r²SCAN predicts that CaF2-type NiSi2 has an atomic volume of 13.0 Å^3/atom. As measured, it has a volume of 13.17 Å³/atom (diffraction).

r²SCAN predicts that monoclinic CuZn2GaTe4 (Pc) has an atomic volume of 27.9 Å^3/atom.

HSE06 gives trigonal Mg4Sb2O9 (P-3c1) an atomic volume of 10.8 Å^3/atom.

r²SCAN gives monoclinic Ni3Pt8Cu (C2/m) an atomic volume of 13.9 Å^3/atom.

r²SCAN+rVV10 gives tetragonal TlSiTe2 (I-42m) an atomic volume of 35.3 Å^3/atom.

r²SCAN predicts that cubic Mo2ReAl (Fm-3m) has an atomic volume of 15.0 Å^3/atom.

r²SCAN gives orthorhombic GaAlSiS4 (I222) an atomic volume of 23.9 Å^3/atom.

r²SCAN+rVV10 predicts that 2H-NbS2 (P63/mmc) has an atomic volume of 19.6 Å^3/atom.

r²SCAN predicts that rhombohedral Ti6Ir2C5 (R-3m) has an atomic volume of 11.3 Å^3/atom.

r²SCAN predicts that orthorhombic K2TiAs2 (Ibam) has an atomic volume of 31.4 Å^3/atom.

r²SCAN predicts that triclinic AuAl7W12O48 (P1) has an atomic volume of 15.4 Å^3/atom.

r²SCAN gives tetragonal NaTi3Ru3AlBi (I-4m2) an atomic volume of 18.0 Å^3/atom.

r²SCAN predicts that orthorhombic Nb5N8 (Cmm2) has an atomic volume of 10.6 Å^3/atom.

r²SCAN gives monoclinic WSi2N4 (P21/m) an atomic volume of 10.5 Å^3/atom.

r²SCAN predicts that cubic Ho8Ir7Si (Pm-3m) has an atomic volume of 19.7 Å^3/atom.

r²SCAN predicts that hexagonal Ta8W6Mo2PtC8N7 (P-6m2) has an atomic volume of 10.9 Å^3/atom.

r²SCAN+U predicts that orthorhombic Sr7Cu16HgO24 (Pmm2) has an atomic volume of 13.1 Å^3/atom.

r²SCAN+rVV10 predicts that monoclinic SnHPO3 (Cc) has an atomic volume of 14.0 Å^3/atom. Measurements on SnHPO3 (Cc) find a volume of 14.62 Å³/atom (295 K, diffraction).

PBEsol gives ZrRuBeSi (F-43m) an atomic volume of 13.8 Å^3/atom.

r²SCAN predicts that LuHf2Pt3Sn2Bi (Cmc21) has an atomic volume of 21.4 Å^3/atom.

r²SCAN predicts that monoclinic RbBiO2 (C2/c) has an atomic volume of 21.4 Å^3/atom.

r²SCAN+rVV10 gives orthorhombic Nb3Mo3TlIn2B6 (Immm) an atomic volume of 14.1 Å^3/atom.

r²SCAN predicts that monoclinic ZnSBr2 (P2) has an atomic volume of 34.0 Å^3/atom.

r²SCAN predicts that Mg2Hf (P-3m1) has an atomic volume of 22.0 Å^3/atom.

r²SCAN gives rhombohedral Co2Cr3O12 (R-3) an atomic volume of 13.1 Å^3/atom.

r²SCAN predicts that tetragonal ScCoRu (P4122) has an atomic volume of 15.0 Å^3/atom.

r²SCAN gives CdZnSi2P4 (Pc) an atomic volume of 20.1 Å^3/atom.

r²SCAN gives rhombohedral LuCuZn2O4 (R-3m) an atomic volume of 13.0 Å^3/atom.

r²SCAN gives tetragonal Ti5S4 (I4/m) an atomic volume of 16.4 Å^3/atom.

r²SCAN+rVV10 gives CmSb12As11Te36 (Cm) an atomic volume of 31.6 Å^3/atom.

r²SCAN predicts that trigonal Co8Ga7Ge5 (P3m1) has an atomic volume of 13.3 Å^3/atom.

r²SCAN+rVV10 gives monoclinic Pt18Te17 (Cm) an atomic volume of 23.4 Å^3/atom.